Simulation summary

compound  space group  case  theory  remark  result  experiment
Mn6IrPd  P-6m2  -  r²SCAN  doubtful  volume 11.5 A^3/atom  -
ScInO3  R-3  (0001)-plane biaxial strain: -0.5%  HSE  -  calculated direct band gap 4.666 eV  -
Ta3TiC4  C2/m  -  GGA-PBE  -  volume 11.0 A^3/atom  -
ZrTi3O8  Cmmm  under +3% shear between [100] and [010]  RPBE  doubtful  average electron effective mass 1.04 m₀  -
Tl  P63/mmc  -1% biaxial strain in the (0001) plane  GGA-PBEsol  doubtful: the k-mesh, or the interpolation on it, may be too coarse  volume 29.0 A^3/atom  unstrained Tl (P63/mmc): volume = 28.04 Å³/atom (5 K, diffraction)
yttrium monoaluminate  I4/mcm  -  GGA-PBE  -  volume 10.3 A^3/atom  YAlO3 (P63/mmc): volume = 12.34 Å³/atom (diffraction)
CaGa2  P6/mmm  initial space group P6/mmm  GGA-PBE  doubtful: it includes the strain energy of another functional's geometry  formation energy per atom -0.45 eV/atom  CaGa2 (P63/mmc): formation enthalpy = -116 kJ/mol, or -0.402 eV per atom (give or take 0.05, at 298 K, by liquid-gallium solution calorimetry)
Al2SeS  R3m  -  PET-MAD-S 1.6+D3(BJ) (machine-learned potential)  -  volume 23.3 A^3/atom  -
WMo3C4  Pmm2  (001) biaxial strain, ε∥ = +2.4%, ε⊥ = 0  LDA  -  calculated band gap 0.00 eV  -
nevskite (bismuth monoselenide)  -  (0001)-plane biaxial strain: -0.8%  PBE+D3(BJ)  -  lattice strain perpendicular to the (0001) planes 0.905 %  -
Mo3ZrNb2N6  P3m1  -  GGA-PBE  -  volume 10.7 A^3/atom  -
MgZnO2  P-6m2  +1.6% [0001] uniaxial strain, lateral dimensions fixed  r²SCAN  -  energy relative to the unstrained structure 1.723 meV/atom; uniaxial stress (tension positive) 3.395 GPa  -
FeNi2  I4/mmm  -  GGA-PBEsol  -  magnetic moment 1.25 μB/atom  FeNi2 (alloy, Fm-3m): saturation moment per atom = 1.444 μB (2 K, SQUID)
RbLuF4  R-3m  -  GGA-PBEsol  doubtful  unit-cell parameter a 3.893 Å; average nearest-neighbor distance 2.257 Å  -
InGaTe2  C2/m  -  GGA-PBE  doubtful: it relaxed to a cell whose proportions differ from the given one's by over 8%  formation energy per atom -0.26 eV/atom  -
15R-zinc(II) sulfide  -  -  mBJ  -  calculated direct band gap 3.831 eV  ZnS (sphalerite, F-43m): band gap = 3.6 eV
2H-tungsten(IV) sulfide  P6_3/mmc  -  LDA  -  volume 17.1 A^3/atom  volume = 17.68 Å³/atom (diffraction)
Fe2IrPd  P4/mmm  (001)-plane biaxial strain: -1.6%  GGA-PBE  -  lattice strain perpendicular to the (001) planes 1.746 %  -
Hf2ZrVO8  C2/m  -  r2SCAN+rVV10  -  largest atomic spin magnetic moment 1.064 Bohr magnetons  -
CeB2C2  P4/mbm  -  GGA-PBE  -  volume 10.9 A^3/atom  volume = 11.22 Å³/atom (diffraction)
honeycomb sodium iridate  -  (001)-plane biaxial strain: -4.5%  LDA  -  average DOS within approximately ±0.4 eV of the Fermi level 0.564 states/eV per atom; spin polarisation near the Fermi level -19.83 %; largest atomic spin magnetic moment 0.379 Bohr magnetons  unstrained Na2IrO3 (C2/m): ordered moment = 0.22 μB (for Ir, zigzag order, neutron diffraction)
CsCl-type AlNi  -  -  GGA-PBEsol  -  average DOS within approximately ±0.2 eV of the Fermi level 0.413 states/eV per atom; Fermi velocity averaged over the Fermi surface 7.068 10⁵ m/s  -
GaS  -  sheet  GGA-PBE  -  ionization energy 6.27 eV  -
VZr  Pm-3m  [001] axis strained uniaxially by +1.2%  MACE-MPA-0 (machine-learned potential)  -  energy relative to the unstrained structure 0.727 meV/atom; uniaxial stress (tension positive) 1.054 GPa  -
ScInN2  P3m1  (0001)-plane biaxial strain: -0.75%  GGA-PBEsol  -  volume 14.7 A^3/atom  -
AuAlAsCl  R3m  -  GGA-PBE  -  minimum optical phonon frequency ω_min at the Γ point (imaginary modes negative) -45.91 cm-1  -
AlB3N4  Imm2  -  LDA  -  volume 9.6 A^3/atom  -
Pb4SSeTe2  Pm  -  LDA  doubtful: the gap is so narrow that the bands may be inverted  average electron effective mass 0.14 m₀  -
Ca4Bi2O  I4/mmm  +3% uniaxial strain along [001], other dimensions held  PBE+D3(BJ)  -  energy relative to the unstrained structure 5.986 meV/atom; uniaxial stress (tension positive) 2.317 GPa  -
MgCdZn6O8  Cm  -  GGA-PBEsol  -  shortest Cd–neighbor distance in the first coordination shell 2.142 Å; longest Cd bond length in the first coordination shell 2.169 Å  -
YGa2  P6/mmm  [0001] axis strained uniaxially by -1.5%  r²SCAN  -  average DOS within approximately ±0.2 eV of the Fermi level 0.359 states/eV per atom; Fermi velocity averaged over the Fermi surface 6.868 10⁵ m/s; energy relative to the unstrained structure 2.050 meV/atom  -
CuAlSi2O6  C2/c  -  MACE-MPA-0 (machine-learned potential)  -  volume 14.4 A^3/atom  -